Compound, Space group, System, Theory, Calculated band gap [eV], measured
orthorhombic perovskite lanthanum gallate, -, (001)-plane biaxial strain: +0.75%, DFT-HSE06, 5.37, "unstrained LaGaO3 (orthorhombic perovskite, Pnma): band gap 4.4 eV"
WH, P63/mmc, -, HISS+SOC, 0.00, -
monoclinic PbSi2CGe2, "Cm, No. 8", -, DFT-HSE06, 0.00, -
rhombohedral Cd5S3SeTe, "R3m, No. 160", -, DFT-HSE06, 0.69, -
rhombohedral MnHfBr6, "R-3, No. 148", using the MnPtBr6 cell parameters, HISS, 4.14, -
RbIrSe2, R-3m, -, DFT-HSE06, 1.94, -
InGaS2, Pmn21, -1.6% uniaxial strain along [010], DFT (LDA), 1.76, -
tetragonal Cu2ZnI4, "I-42m, No. 121", +1% [100] uniaxial strain, DFT-HSE06, 3.09, "Cu2ZnI4 (I-42m): band gap 3.1 eV (film, optical absorption)"
trigonal Al2P, "P-3m1, No. 164", -, DFT-HSE06, 0.00, -
rhombohedral CdRhF6, "R-3, No. 148", -, DFT-HSE06, 2.26, -
Nb2MoRh, Fm-3m, -, DFT-PBEsol, 0.00, -
NbMoAg2Al4, P-4m2, on the lattice of NbMoCu2Al4, DFT (LDA), 0.00, -
CaZrSn2O7, C2, on the lattice of CaZrTi2O7, DFT-HSE06, 4.76, -
monoclinic Ni4AgSb, "C2/m, No. 12", -, DFT-HSE06, 0.00, -
cubic TiTaMnNi, "F-43m, No. 216", using the TiTaMnIr cell parameters, DFT-HSE06, 0.00, -
tetragonal Mg2AgInSe4, "I-42m, No. 121", "(100) plane strained biaxially by +1.5%, remaining dimensions unchanged", r²SCAN+D3(BJ), 1.58, -
rhombohedral BaPdO3, "R-3, No. 148", -, DFT-HSE06, 2.42, -
cubic CaInF6, "Fm-3m, No. 225", -, DFT-HSE06, 0.00, -
AlBNP, Pmc21, -, HSE12s, 1.59, -
Sr2Ga2Al2TeS7, Cm, -2.4% uniaxial strain along [100], DFT-HSE06, 3.74, -
vulcanite copper monotelluride, "Pmmn, No. 59", (001)-plane biaxial strain: +1.5%, HSE12s+SOC, 0.00, -
monoclinic Na2LaScSeS3, "Pm, No. 6", "(010) plane strained biaxially by +2%, remaining dimensions unchanged", DFT-r2SCAN, 2.30, -
tetragonal Cs2AuCdI, "P4/nmm, No. 129", at 6 gigapascals, HSEsol+SOC, 0.00, -
L12 Ni3In, -, -2.4% [001] uniaxial strain, WC, 0.00, "unstrained Ni3In (P63/mmc): band gap 0 eV (a metal, no gap)"